DFT results

Compound & Symmetry & Case & lab value & Method & Remark & Result \\
\hline
K2InBiI6 (potassium indium bismuth iodide) & R3 & - & - & LDA & - & directional harmonic mean hole mass ⟨1/m_h*⟩⁻¹ 0.146 m₀ \\
LiLuNiGe & F-43m & - & - & GGA-PBEsol & - & B_0 105 GPa \\
Ta5Al intermetallic & Cmmm & - & - & EAM (force field) & doubtful: it relaxed to a cell whose proportions differ from the given one's by over 8%; without LO-TO splitting & maximum zone-center phonon frequency (no LO-TO splitting) 259 cm-1 \\
Se & R-3m & external pressure of 8 GPa & Se (P21/c) at ambient pressure: volume 28.47 Å³/atom (173 K, diffraction) & LDA & - & cell volume per atom 19 Å³ per atom \\
BiCrCl6 & C2 & - & - & LDA & - & average electron effective mass 1.94 m₀ \\
layered perovskite Sr2VO4 & - & (100) in-plane biaxial strain of -0.5% & - & OFR2 & - & average DOS within approximately ±0.2 eV of the Fermi level 0.317 states/eV per atom; spin polarization P close to the Fermi level 85.04 %; maximum site-projected spin moment 0.847 μB \\
Pt5Cu intermetallic & P-62m & shear strain of +5.4% between the [0001] and [1-100] directions & - & HSEsol & - & average DOS within approximately ±0.2 eV of the Fermi level 1.150 states/eV per atom; energy difference ΔE with respect to the unstrained lattice 5.014 meV atom⁻¹; shear stress 1.861 GPa \\
YMnC (yttrium manganese carbide) & P42/mmc & - & - & r²SCAN & not the ground state & calculated density 5.212 g/cm^3; mean nearest-neighbor separation 2.122 Å; unit-cell parameter a 3.803 Å; cell length c 6.865 Å; ⟨d_NN⟩ (Mn site, 2-fold coordination) 1.902 Å \\
AgNaIn2S4 (silver sodium indium sulfide) & I-42m & - & - & r²SCAN & - & formation enthalpy -0.8 eV/atom \\
Au2ClF3 & C2 & shear strain of +1.8% between the [001] and [010] directions & - & rev-vdW-DF2 & doubtful: the gap is so narrow that the bands may be crossed or inverted & calculated minimum direct band gap 0.177 eV \\
ZnO (zinc oxide) & P3m1 & (0001) in-plane biaxial strain of +1.2% & unstrained ZnO (wurtzite, P63mc): hole mass 0.59 m_e & GGA-PBEsol & - & directional harmonic mean hole mass ⟨1/m_h*⟩⁻¹ 0.397 m₀; median of the optical transition energies 5.815 eV; energy difference ΔE with respect to the unstrained lattice 2.273 meV atom⁻¹; half-trace of the in-plane stress tensor (compression negative) 2.714 GPa \\
α-As2Te3 & C2/m & (100) in-plane biaxial strain of -2.4% & unstrained As2Te3 (C2/m): band gap 1.0 eV (298 K) & HSE06+D3 & - & calculated minimum direct band gap 0.829 eV; energy difference ΔE with respect to the unstrained lattice 8.920 meV atom⁻¹; half-trace of the in-plane stress tensor (compression negative) -2.148 GPa \\
BaAg2O2 (barium silver oxide) & I41/amd & - & - & LDA & - & directional harmonic mean hole mass ⟨1/m_h*⟩⁻¹ 0.571 m₀ \\
NbSn2S2Se4 & P3m1 & (0001) in-plane biaxial strain of -2.4% & - & MS2 & - & calculated energy gap 0.0 eV \\
Co4Pt5 intermetallic & I4/mmm & - & - & PET-OMat-S (machine-learned potential) & - & elastic constant C44 117.8 GPa; isotropic Poisson ratio (VRH) 0.298; v_L (polycrystal) 4.234 km s⁻¹; polycrystalline transverse sound velocity 2.270 km s⁻¹; Debye temperature (elastic) 315.2 K \\
KPb2F5 (potassium lead fluoride) & I4/mmm & - & - & rev-vdW-DF2 & - & cell volume per atom 18 Å³ per atom \\